Formula, Space group, System, observed, Method, Atomic volume [Å³ per atom]
MgScInZn, Pmmm, -, -, HSE12s, 20
Bi3InSe3Te3, R3m, -, -, optPBE-vdW, 33
B2 RuAl, Pm-3m, +0.75% biaxial strain in the (110) plane, unstrained RuAl (Pm-3m): volume = 13.39 Å³/atom (diffraction), HSE06, 13
BaMg2AgSi, I4mm, -, -, PET-OMAD-S (machine-learned potential), 25
rock-salt TlBr, -, -, TlBr (Pm-3m): volume = 31.52 Å³/atom (diffraction), PBEsol, 35
Sr2ScSbO6, I4/m, "(110) biaxial strain, ε = +0.8%", -, MACE-MPA-0 (machine-learned potential), 14
InGaAl2P4, P3m1, -, -, SCAN+rVV10, 21
Ca2AgAl7, P4mm, -, -, BLYP, 22